DFT results

[r2SCAN meta-GGA] Nb₃AuZn in P2₁3, cubic: K0 = 181 GPa
[the study of doping limits (r2SCAN+rVV10, against HSE06's band edges)] MgAl₂S₄ in R3̄m, rhombohedral: n-type doping limit below the conduction band minimum = 0.67 eV, EF − EV at the p-type doping limit = 1.09 eV
[GW (G0W0 from r2SCAN)] Mg₂Cd₃S₅ in I4̄m2, tetragonal, start: r²SCAN: calculated VBM–CBM gap = 3.4 eV
[r2SCAN meta-GGA] Ca3La2Pb3 in P63/mcm: ΔEf = -0.7 eV per atom
[r2SCAN+rVV10] SrCaSmBiO6 in P-1 (remark: 4f levels left out): calculated VBM–CBM gap = 2.6 eV
[r2SCAN+rVV10] rock salt YS in Fm3̄m, cubic: specific surface energy of the easiest face in its most favourable termination = 0.81 J/m2, work function Φ for the most stable facet and termination = 2.42 eV
[r2SCAN meta-GGA] In₂O(PO₄) in P1̄, triclinic: volume per atom = 13 Å^3/atom; vs observed: volume = 12.28 Å³/atom (diffraction)
[HSE06 hybrid DFT] Ag₁₆CuIn₁₅Te₂₄Se₈ in P1, triclinic: calculated VBM–CBM gap = 0.0 eV